Compound; Symmetry; System; Functional; Remark; Result; lab value
Ge1 Si3 Ti2 V2; No. 6; +2.4% uniaxial strain along [100]; PW91; -; density of states within about 0.2 eV of the Fermi energy 0.699 states/eV per atom; -
C1 N1 Nb1 Ta1; No. 123; -; r2SCAN; -; "length of lattice vector a 3.133 angstrom; cell length c 4.458 angstrom; density ρ 11.38 g/cm3; average nearest-neighbour interatomic distance 2.215 angstrom; min. N–1NN distance 2.215 angstrom; longest N bond length in the first coordination shell 2.229 angstrom"; -
Hf1 O9 Pb3 Ti2; No. 25; -; r2SCAN; -; V/N 13.3 Å^3/atom; -
Mo1 Se1 Te1; -; sheet, -1.2% biaxial strain in its plane; PBEsol; without LO-TO splitting; top zone-centre optical mode 330 1/cm; -
LiSbSe2; R-3m; -; PBEsol; without LO-TO splitting; top zone-centre optical mode 246 1/cm; -
CdZnBr4; -; sheet, on the lattice of CdZnCl4; rSCAN; -; E_vac − E_VBM 7.14 eV; -
CuAu-ordered In0.5Ga0.5Sb; -; -; PBEsol; -; "density ρ 5.638 g/cm3; average nearest-neighbour interatomic distance 2.706 angstrom; length of lattice vector a 4.462 angstrom; cell length c 6.333 angstrom; average Sb-site bond length (4 nearest neighbors) 2.737 angstrom"; -
ordered GaTe0.6S0.4; No. 139; -; r2SCAN+D4; -; density of states within about 0.2 eV of the Fermi energy 0.333 states/eV per atom; -
willemite-II Si3N4; No. 220; -1.5% biaxial strain in the (111) plane, other dimensions held; HSE06@PBE; -; calculated direct band gap 5.719 eV; unstrained Si3N4 (cubic spinel, Fd-3m): band gap 4.8 eV (powder, soft X-ray absorption and emission spectroscopy)
In2 O1; No. 224; -; LDA; -; density of states within about 0.2 eV of the Fermi energy 0.594 states/eV per atom; -
Cs1 Hf2 In1 O6; No. 123; -; HSE06@PBE; -; calculated direct band gap 1.677 eV; -
ordered Hf0.5Zr0.5Se2; -; sheet; WC; -; calculated direct band gap 0.457 eV; -
Ga3 N5 Y2; No. 166; -; MACE-MPA-0 (machine-learned potential); -; V/N 11.7 Å^3/atom; -
Nb1 O8 Si2 Zr1; No. 119; +3% biaxial strain in the (110) plane, other dimensions held; PET-OMAD-S (machine-learned potential); -; "elastic strain energy 29.37 meV atom⁻¹; mean biaxial stress (tension positive) 13.73 GPa"; -
Ge1 Ni3 Pd1 Si1; No. 51; -; PBE; -; "length of lattice vector a 5.007 angstrom; unit-cell parameter b 3.699 angstrom; cell length c 8.176 angstrom; density ρ 8.404 g/cm3; average nearest-neighbour interatomic distance 2.394 angstrom"; -
cubic BiAlO3; -; at 6 GPa; HSE06@PBE; -; calculated direct band gap 3.059 eV; -
Ba1 Hf1 Nb1 O6 Sr1; No. 129; -; MACE-MPA-0 (machine-learned potential); -; E_form -3.19 eV per atom; -
La1 Lu1 O3; No. 12; -; PBE; -; "length of lattice vector a 13.44 angstrom; unit-cell parameter b 3.841 angstrom; cell length c 6.438 angstrom; density ρ 8.096 g/cm3; average nearest-neighbour interatomic distance 2.255 angstrom; lattice angle β of the conventional cell 116.6 °"; -
hcp Au; -; -; PBEsol+D3(BJ); -; frequency of the lowest Γ-point optical mode (negative values denote imaginary frequencies) 44.53 1/cm; -
ordered HgSe0.5S0.5; No. 115; -; MACE-MPA-0 (machine-learned potential); -; V/N 29.1 Å^3/atom; -
Ti1 W3; No. 12; +1% uniaxial strain along [010]; PET-OMat-S (machine-learned potential); -; "elastic strain energy 1.040 meV atom⁻¹; longitudinal stress in uniaxial tension (+) or compression (−) 2.085 GPa"; -
Mo2 Si8 Ti1 W1; No. 119; -; AM05; -; V/N 13.3 Å^3/atom; -
Cl6 Cu1 Ga1 K2; No. 225; -; PBEsol; without LO-TO splitting; top zone-centre optical mode 285 1/cm; -
Ga2TeS; R-3m; -; PBEsol; -; "density of states within about 0.2 eV of the Fermi energy 0.414 states/eV per atom; average Fermi velocity 8.564 10⁵ m/s; modulus of rigidity (Hill average) 21.27 GPa; modulus of elasticity (Hill average) 57.53 GPa; elastic stiffness coefficient c11 94.64 GPa; elastic stiffness coefficient c12 54.03 GPa"; -